* diopside (calcium magnesium disilicate) (C2/c): BLYP formation energy -3.0 eV per atom; vs experiment: formation enthalpy = -3206.2 kJ/mol (diopside, 298 K)
* paraelectric antimony sulphoiodide: PBE formation energy -0.3 eV per atom; vs experiment: SbSI (phase not stated): formation enthalpy = -25.4 kcal/mol (vapour pressure measurement)
* MnB4 (P21/c): HSEsol formation energy -0.1 eV per atom
* C15 MgCu2: PBE+D3 formation energy -0.1 eV per atom; vs experiment: formation enthalpy = -35 kJ/mol (C15)
* A15 Mo3Ga: r²SCAN formation energy -0.2 eV per atom; vs experiment: formation enthalpy = -66.4 kJ/mol (powder, high-temperature direct synthesis calorimetry)
* beta-selenium(IV) chloride: optB88-vdW formation energy -0.6 eV per atom; vs experiment: formation enthalpy = -183.3 kJ/mol, or -0.38 eV/atom (298 K)
* orthorhombic silver metaniobate (Pbcm): HSE06 formation energy -1.9 eV per atom
* potassium iodide (Fm-3m): r2SCAN+D4 formation energy -1.7 eV per atom; vs experiment: formation enthalpy = -330 kJ/mol, or -1.7 eV/atom (298 K, thermochemical table)
* PbVO2(SeO3)F (Pbca): optB86b-vdW formation energy -1.8 eV per atom
* Ga4SnS7 (Pc): PBE formation energy -0.7 eV per atom
* Na2ZnSn2S6 (Fdd2): r2SCAN+D3 formation energy -0.9 eV per atom
* caesium silver bismuth chloride double perovskite (Fm-3m): PBEsol formation energy -1.4 eV per atom
* hexagonal Mn5Si3 (P63/mcm): RPBE formation energy -0.3 eV per atom; vs experiment: formation enthalpy = -242 kJ/mol, or -0.313 eV/atom (298 K)
* K4Nb2S11 (Pca21): revPBE+D3 formation energy -1.0 eV per atom
* LaVO4 (P21/c): BLYP formation energy -3.2 eV per atom
* alpha-niobium(IV) oxide: r2SCANh formation energy -2.8 eV per atom; vs experiment: formation enthalpy = -812 kJ/mol (298 K)
* Tl4Nb2S11 (P-1): r2SCAN-L formation energy -0.7 eV per atom
* rock-salt cobaltous oxide: vdW-DF3-opt2 formation energy -0.8 eV per atom; vs experiment: formation enthalpy = -56.9 kcal/mol (298 K)
* beta-NaFeO2-type lithium selenogallate: HSE06 formation energy -1.0 eV per atom
* Ba4B11O20F (Cmc21): HSEsol formation energy -2.9 eV per atom
* orthopyroxene-type manganese metagermanate: optB86b-vdW formation energy -1.7 eV per atom
* type-I clathrate Ba4Cu3Ge20: r²SCAN formation energy -0.3 eV per atom
* titanium(III) nitride: vdW-DF2 formation energy -1.7 eV per atom; vs experiment: formation enthalpy = -336 kJ/mol (NaCl type, 298 K)
* CaFe4Sb12 (Im-3): RPBE formation energy -0.1 eV per atom
* CaF2-type cobalt disilicide: optB86b-vdW formation energy -0.5 eV per atom; vs experiment: formation enthalpy = -24.6 kcal/mol (298 K)
* yttrium nickel borocarbide (I4/mmm): PBEsol formation energy -0.6 eV per atom
* Bi3(TeO6)(BO3) (P63): HSEsol formation energy -1.5 eV per atom
* rutile-type iron difluoride: rVV10 formation energy -2.1 eV per atom; vs experiment: formation enthalpy = -706 kJ/mol (TiO2 type)
* half-Heusler TiCoSb (F-43m): BLYP formation energy -0.6 eV per atom
* rock-salt lead monoselenide: revPBE+D3 formation energy -0.6 eV per atom; vs experiment: formation enthalpy = -24.6 kcal/mol, or -0.533 eV/atom (clausthalite)
* B2 HfRu (Pm-3m): PBE formation energy -0.8 eV per atom; vs experiment: formation enthalpy = -183.6 kJ/mol (calorimetry)
* CdCl2-type manganese dichloride: vdW-DF-cx formation energy -1.2 eV per atom; vs experiment: formation enthalpy = -483.8 kJ/mol (298 K)